Calculated properties

Task: estimate the MACE-MPA-0 (machine-learned potential) result for Zn4S3O in P3m1, no. 156.
Answer: ΔEf -0.91 eV per atom

Task: estimate the DFT-LDA result for TiCu in P4/mmm, no. 123.
Answer: ΔEf -0.08 eV per atom
In experiments on TiCu (P4/nmm), the formation enthalpy is -22.2 kJ/mol, or -0.115 eV/atom (powder, calorimetry).

Task: estimate the r2SCAN meta-GGA result for ZrVP in Pnma, no. 62 (remark: doubtful: it includes the strain energy of another functional's geometry).
Answer: ΔEf -1.21 eV per atom

Q: What does PET-OMAD-S (machine-learned potential) give for Ga2AlAs3 in Cm, no. 8?
A: The ΔEf is -0.35 eV per atom.

Task: estimate the DFT (PBE) result for NiIn2 in I4/mcm, no. 140 (remark: doubtful: it includes the strain energy of another functional's geometry).
Answer: ΔEf -0.10 eV per atom

Task: estimate the MACE-MPA-0 (machine-learned potential) result for a 2D sheet of NbSnS2Se2 in Cm, no. 8 (1 layer) (remark: doubtful: it includes the strain energy of another functional's geometry).
Answer: ΔEf -0.57 eV per atom

Q: What does r2SCAN meta-GGA give for AgCuIn4 in I422, no. 97 (remark: doubtful: it includes the strain energy of another functional's geometry)?
A: The ΔEf is -0.01 eV per atom.

Task: estimate the PBE+D3 result for GaAlNP in P3m1, no. 156 (remark: doubtful: it includes the strain energy of another functional's geometry).
Answer: ΔEf -0.49 eV per atom

Q: What does SevenNet-0 (machine-learned potential) give for Cd3F2Cl4 in I4/mmm, no. 139?
A: The ΔEf is -1.38 eV per atom.

Task: estimate the PET-OMat-S (machine-learned potential) result for AlIn3Ga2As6 in P1, no. 1.
Answer: ΔEf -0.30 eV per atom

Task: estimate the DFT (PBEsol) result for In2Al5AsSbP5 in Cm.
Answer: ΔEf -0.37 eV per atom

Q: What does rev-vdW-DF2 give for a 2D sheet of NiPO3 in C2/m, no. 12 (1 layer) (remark: not the ground state)?
A: The ΔEf is -1.37 eV per atom.